PET-MAD-S 1.6 (machine-learned potential) run on SrZnNF (space group P4/nmm, no. 129) finished: Hill-averaged shear modulus G_H = 29.55 GPa, E_Hill = 79.48 GPa, elastic stiffness coefficient c11 = 139.9 GPa, elastic stiffness coefficient c12 = 53.99 GPa, elastic stiffness coefficient c13 = 56.62 GPa, elastic stiffness coefficient c33 = 155.7 GPa
DFT-PBEsol run on Ta2SnPbS4 (space group P-6m2), 2 + 2 superlattice finished: theoretical energy band gap = 0.00 eV
mBJ run on MgCdTe2 (space group P-4m2, no. 115) finished: electron effective mass = 0.20 m_0
r²SCAN+D3(BJ) run on TiSe2, 2D form, two stacked monolayers, same orientation, selenium above deeper-lying selenium finished: unit cell dimension a = 3.537 angstrom, average nearest-neighbor distance = 2.548 angstrom, separation of the outermost nuclei along the surface normal = 9.133 angstrom, interlayer separation d (center to center) = 6.080 angstrom
DFT-PBE run on Hf2TaNbC2N2 (space group R3m), 1 + 1 superlattice finished: mean atomic volume = 11.5 Å3/atom
DFT-PBEsol run on ZrSi2CGe2 (space group Imm2, no. 44) (remark: doubtful) finished: density of states within about 0.4 eV of the Fermi energy = 0.402 states/eV per atom
DFT-PBEsol run on AlFeCo2 (space group P4/mmm) finished: density of states within about 0.4 eV of the Fermi energy = 0.544 states/eV per atom, spin polarisation near the Fermi level = -7.77 %, largest local magnetic moment (spin contribution) = 2.678 μ_B [observed: CoFe0.5Al0.5 (Pm-3m): ordered moment = 2.68 μB (film, 10 nm, for Fe, 300 K, XMCD sum rules)]
SevenNet-0 (machine-learned potential) run on Fe2Rh2N (space group P4/mmm, no. 123) finished: mean atomic volume = 12.0 Å3/atom
DFT (LDA) run on NbS2, sheet, two layers, parallel, S over S finished: density of states within about 0.2 eV of the Fermi energy = 0.826 states/eV per atom
rSCAN run on Pt finished: mean atomic volume = 15.3 Å3/atom [observed: volume = 15.08 Å³/atom (diffraction)]
SevenNet-0 (machine-learned potential) run on Sc2AlGaN4 (space group P4/mmm, no. 123), 3/3 superlattice finished: ΔH_f = -1.24 eV/atom
PBE+D3(BJ) run on InSbSe2Te, sheet, two layers, parallel, Te over a deeper Se finished: unit cell dimension a = 4.066 angstrom, average nearest-neighbor distance = 2.845 angstrom, separation of the outermost nuclei along the surface normal = 16.22 angstrom, interlayer separation d (center to center) = 9.507 angstrom
DFT-PBE run on ZrWC (space group P3m1) finished: density of states within about 0.4 eV of the Fermi energy = 0.566 states/eV per atom
DFT (LDA) run on MoTeSe (space group R3m, no. 160) finished: bulk modulus B_0 = 50 GPa
r²SCAN+rVV10 run on Ge2SbBiSe5, sheet, two layers, parallel, Se over Sb (remark: doubtful) finished: VBM depth below vacuum = 5.21 eV
PBE+D3(BJ) run on ZrTiBr2, 2D form, 2L, θ = 180°, Br atop Ti finished: unit cell dimension a = 3.339 angstrom, average nearest-neighbor distance = 2.686 angstrom, separation of the outermost nuclei along the surface normal = 15.38 angstrom, interlayer separation d (center to center) = 9.318 angstrom
PBE+D3(BJ) run on MoSTe, 2D form, 2L, θ = 180°, Te atop Mo finished: unit cell dimension a = 3.317 angstrom, average nearest-neighbor distance = 2.516 angstrom, separation of the outermost nuclei along the surface normal = 9.825 angstrom, interlayer separation d (center to center) = 6.435 angstrom
GLLB-SC run on WMoSe4 (space group P-6m2, no. 187) finished: theoretical energy band gap = 1.23 eV [observed: Mo0.5W0.5Se2 (monolayer, P63/mmc): optical gap = 1.57 eV (monolayer, 300 K, photoluminescence)]
DFT (LDA) run on KGeSb (space group P63mc, no. 186) finished: elastic stiffness coefficient c44 = 17.59 GPa, max. Γ phonon freq. (computed cell) = 220.7 cm⁻¹, Poisson's ratio (Hill) = 0.249, aggregate compressional wave velocity V_P = 3.595 km/s, v_t (polycrystal) = 2.079 km/s, θ_D from the mean sound velocity = 220.4 K
PBE+D3(BJ) run on WSeTe, 2D form, bilayer, parallel stacking, Te above a hollow site (remark: doubtful) finished: electron affinity (EA) = 4.32 eV
revPBE run on WMoCo6 (space group P-6m2, no. 187) finished: net spin moment = 0.22 μB/atom
PBEsol+D3(BJ) run on Sb2SeTe2, sheet, two layers, turned 180°, Te over Se (remark: doubtful) finished: electron affinity (EA) = 4.82 eV
r²SCAN+D3(BJ) run on Cs2AgAuO2 (space group C2/m), 1 + 1 superlattice finished: electron effective mass = 0.92 m_0
PBE+D3(BJ) run on GaSe, 2D form, 2L, θ = 180°, Se atop Ga finished: VBM depth below vacuum = 5.47 eV